Calculated properties

YAuO2 (P63/mmc), +0.5% biaxial strain in the (0001) plane
functional: GLLB-SC
theoretical energy gap: 4.85 eV

InV<sub>2</sub>O<sub>6</sub> (C2/m)
functional: optPBE-vdW
theoretical energy gap: 0.00 eV

GeSb<sub>6</sub>S<sub>10</sub> (R-3m), under biaxial strain of +3% in the (0001) plane, other dimensions fixed
functional: DFT-HSE06
theoretical energy gap: 0.74 eV

zinc-blende BeS (F-43m), (111)-plane biaxial strain: +0.75%
functional: DD-RSH-CAM
theoretical energy gap: 4.56 eV
measured: unstrained BeS (F-43m): band gap = 5.5 eV

Ni<sub>5</sub>Mo (P-62m)
functional: TM
theoretical energy gap: 0.00 eV

Sn<sub>2</sub>Ti<sub>2</sub>S<sub>5</sub>Se<sub>3</sub> (P3m1), pressure: 2 GPa
functional: HSE06+D3
theoretical energy gap: 0.64 eV

CrVCl<sub>4</sub>I<sub>2</sub> (C2/m)
functional: CAM-B3LYP
remark: not the ground state
theoretical energy gap: 4.67 eV

ScCl3 (P63/m)
functional: revM06
theoretical energy gap: 6.47 eV

chalcopyrite AgGaS2 (I-42d), +1% uniaxial strain along [100]
functional: DFT-PBEsol
theoretical energy gap: 0.95 eV
measured: unstrained AgGaS2 (I-42d): band gap = 2.67 eV (powder, UV-visible diffuse reflectance)

Cu<sub>2</sub>Pt<sub>3</sub> (R-3m)
functional: r²SCAN+SOC
theoretical energy gap: 0.00 eV

Pb<sub>2</sub>Cs<sub>2</sub>AsP (R3m)
functional: rMGGAC
theoretical energy gap: 0.90 eV

Rb2TlTb3S6 (C2/m), at 1 GPa
functional: HISS
remark: doubtful: the k-points may have missed a band edge, or a crossing of bands
theoretical energy gap: 3.24 eV

Mo<sub>5</sub>Ta<sub>2</sub>Ti (I4/mmm), -1.6% uniaxial strain parallel to [110]
functional: DFT-r2SCAN
theoretical energy gap: 0.00 eV

VNi7 (Fm-3m)
functional: OFR2
theoretical energy gap: 0.00 eV

InPd<sub>5</sub>Zr<sub>4</sub> (P4/mmm), +2% uniaxial strain parallel to [110]
functional: HISS
theoretical energy gap: 0.00 eV

BaNiF6 (R-3m)
functional: AM05
theoretical energy gap: 1.42 eV

In<sub>4</sub>PSb<sub>3</sub> (I-42m)
functional: SOGGA
theoretical energy gap: 0.00 eV

Sn<sub>2</sub>PbSr<sub>3</sub>O<sub>9</sub> (P-3m1), lattice parameters set to Ba<sub>3</sub>PbSn<sub>2</sub>O<sub>9</sub> values
functional: DFT-HSE06
theoretical energy gap: 1.41 eV

Nb<sub>2</sub>Si<sub>3</sub>C<sub>5</sub> (I-4m2), under biaxial strain of -3.6% in the (001) plane, other dimensions fixed
functional: DFT-PBEsol
theoretical energy gap: 0.00 eV

Mn<sub>2</sub>NdBaO<sub>5</sub> (P4/mmm)
functional: MS-B86bl
theoretical energy gap: 0.00 eV

RuNiCo<sub>6</sub>Rh<sub>4</sub> (P-1)
functional: DFT-HSE06
theoretical energy gap: 0.00 eV

InFe<sub>7</sub>N<sub>2</sub> (Fm-3m), (001)-plane biaxial strain: -0.75%
functional: PBEsol+DMFT
theoretical energy gap: 0.00 eV

TiWSr<sub>2</sub>O<sub>6</sub> (C2/m), -0.8% uniaxial strain parallel to [100]
functional: optB88-vdW
theoretical energy gap: 0.00 eV

AlSnFe (I4mm)
functional: DFT (LDA)
theoretical energy gap: 0.00 eV

α-GaAgO2 (R-3m)
functional: DFT-HSE06
theoretical energy gap: 2.03 eV
measured: band gap = 2.4 eV (α)

Ti4RuAlC2 (P-6m2)
functional: DFT-r2SCAN
theoretical energy gap: 0.00 eV

CuCo<sub>4</sub>Ta (F-43m), (001)-plane biaxial strain: +1.5%
functional: PBEsol+DMFT
theoretical energy gap: 0.00 eV

SnV (P2<sub>1</sub>3), lattice parameters set to VGe values
functional: DFT-PBEsol
theoretical energy gap: 0.00 eV

GaAlOs<sub>4</sub>La<sub>4</sub> (C2)
functional: DFT-HSE06
theoretical energy gap: 0.00 eV

SiSn (I-4)
functional: DFT-HSE06
theoretical energy gap: 1.01 eV

Al<sub>4</sub>Ir<sub>2</sub>Fe (I4/mmm)
functional: SCAN
theoretical energy gap: 0.00 eV

Pd2CuAl (Fm-3m)
functional: DFT-PBEsol
theoretical energy gap: 0.00 eV